First-principles data

When MnSrSb₂ (P4/nmm) ((001) plane strained biaxially by +1.5%, remaining dimensions unchanged) is calculated with DFT (PBEsol), the computed band gap Eg is 0.0 eV. When Bi₃Sn₄Cs (P4/mmm) is calculated with hybrid DFT (HSE06), the computed band gap Eg is 0.0 eV. When Cr3Si-type AlMo₃ (uniaxial strain ∥ [111]: +1%) is calculated with SG4, the computed band gap Eg is 0.0 eV. In experiments on unstrained AlMo3 (Pm-3n), the band gap is 0 eV (a metal, no gap). When CuNi₃ (Pmmn) is calculated with HISS, the computed band gap Eg is 0.0 eV. We ran r2SCAN+SOC on PbSrCu₂Lu₂S₆ (Amm2) and found that its computed band gap Eg is 1.4 eV. We ran hybrid DFT (HSE06) on CoLaBa₂O₆ (Fm3̄m) (ε_biax = +1% in the (001) plane) (remark: doubtful) and found that its computed band gap Eg is 1.4 eV. We ran OFR2 on Fe₅Si (P6̄2m) and found that its computed band gap Eg is 0.0 eV. When Cu₃AuSr₄ (Pmm2) (lattice parameters set to Ca₄AuCu₃ values) is calculated with DFT (LDA), the computed band gap Eg is 0.0 eV. When AgSe (I4/m) (+1.2% uniaxial strain along [001]) is calculated with DFT (PBEsol), the computed band gap Eg is 0.0 eV. When BaSr₂BN₃ (P4/mmm) is calculated with sX-LDA, the computed band gap Eg is 0.3 eV. When Tl2SnF2Cl4 (C2/m) (+2% biaxial strain in the (001) plane, other dimensions held) is calculated with TM, the computed band gap Eg is 3.2 eV. When CI4 (Fdd2) is calculated with rev-vdW-DF2, the computed band gap Eg is 1.0 eV. When monoclinic aluminum niobate (C2/m) (uniaxial strain ∥ [010]: +1.5%) is calculated with DFT (PBEsol), the computed band gap Eg is 3.5 eV. When Pt3AuPd2Cu6 (I4mm) is calculated with DFT (r2SCAN), the computed band gap Eg is 0.0 eV. We ran HISS on MnPtCu2 (P4/mmm) and found that its computed band gap Eg is 0.0 eV. When carbon dioxide (Pa3̄) is calculated with optB88-vdW, the computed band gap Eg is 7.2 eV. When InAlTi₆N₂ (P4/mmm) (lattice parameters set to Ti₆TlInN₂ values) is calculated with hybrid DFT (HSE06), the computed band gap Eg is 0.0 eV. When PdPtRhCr (P4mm) (ε_biax = -1.5% in the (100) plane) is calculated with PBEsol+DMFT, the computed band gap Eg is 0.0 eV. When InSc₄YN₆ (P2/m) is calculated with hybrid DFT (HSE06), the computed band gap Eg is 1.6 eV. We ran hybrid DFT (HSE06) on Hg₅PbS₄Se₂ (P3m1) (lattice parameters set to PbCd₅S₄Se₂ values) and found that its computed band gap Eg is 0.4 eV. We ran r2SCANh on In2Al2P3Sb (Cm) and found that its computed band gap Eg is 1.3 eV. When NbTa₃Zr₂N₂ (P4mm) ((001) plane strained biaxially by +1.6%, remaining dimensions unchanged) is calculated with PBEsol+SOC, the computed band gap Eg is 0.0 eV. We ran QSGW on Sn₂SrTe₃ (Immm) and found that its computed band gap Eg is 1.1 eV. When CdZn5Se2Te4 (P3m1) is calculated with PBEsol0, the computed band gap Eg is 1.8 eV.